Computed values

Calculations on Zn2MoO5 [C2] with CHGNet 0.3.0 (machine-learned potential) (remark: without LO-TO splitting) yield a top optical phonon of 720 cm-1. Calculations on NiPtTe10 [C2/m, No. 12] (biaxially strained by -2% in the (001) plane) with HISS yield a density of states within about 0.4 eV of the Fermi level of 0.261 states/eV per atom. Calculations on MoSn3Te8 [P3m1, No. 156] with LDA (remark: doubtful: it includes the strain energy of another functional's geometry) yield an energy of formation of 0.00 eV/atom. Calculations on TaW3Mo4Ru4Pt4 [Immm, No. 71] (biaxially strained by -1.5% in the (001) plane) with HSE06 yield a calculated band gap of 0.00 eV. With r2SCAN, we obtain for Ti3CrB4 [R-3m, No. 166] (constrained to the Ti3CrC4 lattice) a density of states within about 0.2 eV of the Fermi level of 0.323 states/eV per atom. With revM06, we obtain for NiC2N2SeS [Cm] (spins up-up-down) a largest spin moment on one atom of 1.623 μB. With HSE12s, we obtain for hcp La an elastic constant C13 of 17.26 GPa, an elastic constant C33 of 48.92 GPa, an elastic constant C44 of 9.56 GPa, a Poisson's ratio (Hill average) of 0.294, a longitudinal speed of sound in a polycrystal of 2.705 km/s and a transverse speed of sound in a polycrystal of 1.462 km/s. Measurements on La (A3 (hexagonal), P63/mmc) find a Poisson's ratio of 0.288. Measurements on La (α, P63/mmc) find a longitudinal speed of sound of 2770 m/s and a transverse speed of sound of 1540 m/s. Calculations on FeGeAl [I4mm] with PET-OMat-S (machine-learned potential) yield a volume of 13.4 Å³/atom. Calculations on CaCuO2 [Cmmm] (+1.5% uniaxial strain along [001], other dimensions held) with PBEsol+DMFT yield a largest lasting moment of a d shell in the paramagnet of 0.780 μB and a largest instantaneous moment of a d shell of 0.915 μB. Calculations on SrMg6As2 [P4/mmm, No. 123] (under an applied pressure of 3 GPa) with OFR2 yield a volume of 21.4 Å³/atom. With PBEsol+DMFT, we obtain for Ni2Cu4Al [R3m, No. 160] a largest lasting moment of a d shell in the paramagnet of 0.230 μB, a largest instantaneous moment of a d shell of 1.001 μB and a mass enhancement of the quasiparticles of 1.536. Calculations on Ca4SbS2Cl [I4/mmm, No. 139] with PET-OMAD-S (machine-learned potential) yield a shear modulus (Hill average) of 28.35 GPa, a Young's modulus (Hill average) of 68.80 GPa, an elastic constant C11 of 102.0 GPa, an elastic constant C12 of 11.74 GPa, an elastic constant C13 of 11.19 GPa and an elastic constant C33 of 88.73 GPa. Calculations on Mg2ZnHgTe4 [Amm2, No. 38] with HSE06 yield an energy of formation of -0.73 eV/atom. With HISS, we obtain for CdCrSi4O10 [P4/ncc, No. 130] (remark: without LO-TO splitting) a top optical phonon of 1317 cm-1. With RPA@r2SCAN, we obtain for HfWNbC3 [P3m1, No. 156] an energy of formation of -0.54 eV/atom. Calculations on InGa3Al4As8 [C2, No. 5] with TM (remark: doubtful: it includes the strain energy of another functional's geometry) yield an energy of formation of -0.32 eV/atom. With HSE06, we obtain for Ti2Pt3 [Cmcm, No. 63] a volume of 15.5 Å³/atom. With r2SCAN+D4, we obtain for In4GaN5 [I-4] (+2.4% biaxial strain in the (001) plane) an energy relative to the unstrained cell of 7.753 meV/atom and a mean in-plane stress, positive in tension of 3.467 GPa. Calculations on RbCuCaS2 [Cmme, No. 67] with PBEsol yield a calculated band gap of 2.29 eV. Calculations on BiRuF6 [R-3, No. 148] with r2SCAN yield a net moment of 0.12 μB/atom. Calculations on B8P6SbAs [Amm2, No. 38] (-3.6% [001] uniaxial strain, lateral dimensions fixed) with TM yield a mean electron mass of 0.29 m_e. Calculations on TaS2 [Fmm2, No. 42] with rev-vdW-DF2 yield a volume of 19.4 Å³/atom. In the lab, TaS2 (P63/mmc) shows a volume of 19.18 Å³/atom (diffraction). Calculations on WPtCu [I4mm] with r2SCAN yield a volume of 14.2 Å³/atom. Calculations on YGaSn [P6/mmm] with r2SCAN yield a reflectance at 589 nm of 64.94 %, a refractive index at 589 nm of 3.086, an extinction coefficient at 589 nm of 4.303, a refractive index at 193 nm of 0.615 and an extinction coefficient at 193 nm of 2.379.